half-Heusler ScNiBi by r²SCAN => mean atomic volume 19.9 Å³/atom
Cd1 Ge1 Mg1 Se4 (space group No. 74) by r²SCAN => mean atomic volume 24.4 Å³/atom
Ge2 In2 O7 (space group No. 227) by HSE => mean atomic volume 10.4 Å³/atom [measured: Ge2 In2 O7 (C2/m): volume 12.73 Å³/atom (300 K, diffraction)]
LiRaCl3 (lithium radium chloride) (space group No. 127) by r2SCAN+rVV10 => mean atomic volume 23.5 Å³/atom
Bi1 Br1 S1 (space group No. 62) by r2SCAN+rVV10 => mean atomic volume 29.1 Å³/atom [measured: volume 26.00 Å³/atom (diffraction)]
ZrTc2 intermetallic (space group No. 194) by r²SCAN => mean atomic volume 17.0 Å³/atom [measured: volume 17.01 Å³/atom (diffraction)]
CoBe2Si (cobalt beryllium silicide) (space group No. 139) by GGA-PBEsol => mean atomic volume 9.3 Å³/atom
HgI2 (mercury iodide) (space group No. 122) by r2SCAN+rVV10 => mean atomic volume 40.0 Å³/atom [measured: HgI2 (P42/nmc): volume 39.67 Å³/atom (200 K, diffraction)]
Ge4 I2 Te3 (space group No. 164) by r2SCAN+D4 => mean atomic volume 29.5 Å³/atom
scheelite LuVO4 by r²SCAN => mean atomic volume 11.3 Å³/atom [measured: LuVO4 (I41/amd): volume 12.80 Å³/atom (298 K, diffraction)]
NaZn4AsTe3 (space group P63mc) by HSE06+D3 => mean atomic volume 24.6 Å³/atom
Cu6 I6 S10 W5 (space group No. 1) by r2SCAN+rVV10 => mean atomic volume 22.5 Å³/atom
NaTaO2 (sodium tantalum oxide) (space group No. 187) by r2SCAN+rVV10 => mean atomic volume 10.8 Å³/atom
KRh2Ge2 (potassium rhodium germanide) (space group No. 139) by r²SCAN => mean atomic volume 20.4 Å³/atom
CsCl-type ScIr by r²SCAN => mean atomic volume 16.6 Å³/atom [measured: volume 16.48 Å³/atom (diffraction)]
Li2BiCuCl6 (lithium bismuth copper chloride) (space group No. 146) by r2SCAN+rVV10 => mean atomic volume 21.9 Å³/atom
Na2AlO2 (sodium aluminum oxide) (space group No. 166) by GGA-PBEsol => mean atomic volume 12.6 Å³/atom
ordered Zr0.5Ti0.5N (space group No. 227) by r²SCAN => mean atomic volume 10.8 Å³/atom
Hf1 I1 S1 (space group No. 131) by r2SCAN+rVV10 => mean atomic volume 26.0 Å³/atom
alpha-CuAlCl4 by r²SCAN => mean atomic volume 24.6 Å³/atom [measured: CuAlCl4 (Pna21): volume 25.06 Å³/atom (293 K, diffraction)]
Sr2PdZnSb2 (strontium palladium zinc antimonide) (space group No. 187) by r2SCAN+rVV10 => mean atomic volume 27.2 Å³/atom
Ba2Cu3Ag intermetallic (space group No. 25) by r²SCAN => mean atomic volume 25.9 Å³/atom
Nb3GaB4 (niobium gallium boride) (space group No. 187) by r²SCAN => mean atomic volume 11.3 Å³/atom
As1 Ru1 Sb1 (space group No. 31) by r²SCAN => mean atomic volume 19.1 Å³/atom